First-principles data

rVV10 run on Al₄AsS₃ [I4/mmm, tetragonal], +3.6% uniaxial strain along [001], other dimensions held finished: electronic density of states near the Fermi level (within about 0.2 eV) = 0.327 states/eV per atom
r2SCAN run on TiVW2N4 [Amm2] finished: cell volume per atom = 9.6 Å³/atom
r2SCAN run on Co₂Ga₂Ge [P-3m1, trigonal] finished: formation enthalpy = -0.16 eV/atom
HSE06 run on β-bismuth tetratitanate finished: minimum distance from Bi to its nearest neighbors = 2.125 Å, largest Bi–ligand distance in the first coordination shell = 2.445 Å
TM run on InCuSb₂ [Cmmm, orthorhombic] (remark: doubtful) finished: average electron speed at the Fermi level = 8.481 10⁵ m/s
PBEsol run on Mg₃Pd₂In [P4/mmm, tetragonal] finished: bulk modulus B = 65 GPa
LDA run on NiPS [P3m1, trigonal] finished: cell volume per atom = 13.3 Å³/atom; vs observed: NiPS (P213): volume = 14.16 Å³/atom (diffraction)
HSE06 run on BaMg₂Cu₂ [I4/mmm, tetragonal], -0.75% uniaxial strain along [001] finished: electronic density of states near the Fermi level (within about 0.2 eV) = 0.464 states/eV per atom, energy relative to the unstrained structure = 0.168 meV atom⁻¹, uniaxial stress (tension positive) = -0.146 GPa
PBEsol run on BaSrZn4 [P6/mmm], on the lattice of BaSrAu4 finished: bulk resistivity × MFP, c direction = 20.77 10⁻¹⁶ Ω m²
SCAN0 run on FrCsAt₂ [P4/mmm, tetragonal], +1.6% biaxial strain in the (001) plane, other dimensions held finished: calculated minimum direct band gap = 4.425 eV
PBEsol+SOC run on Pt₇Ag [Fm-3m, cubic] (remark: doubtful) finished: electronic density of states near the Fermi level (within about 0.2 eV) = 1.244 states/eV per atom
HSE06 run on Sc₃MgO [Pm-3m, cubic] finished: calculated band gap = 0.00 eV